## rock-salt YN in Fm$\bar{3}$m, -1.5% uniaxial strain along [001]
HSE06 hybrid DFT results
calculated smallest direct gap: 1.474 eV
energy relative to the unstrained cell: 3.243 meV/atom
uniaxial stress, positive in tension: -4.891 GPa
measured: unstrained YN (Fm-3m): smallest direct gap 1.45 eV (powder, optical absorption edge)

## Mg$_{2}$Zn$_{2}$SSe$_{3}$ in P3m1
HSE06 hybrid DFT results
calculated smallest direct gap: 2.697 eV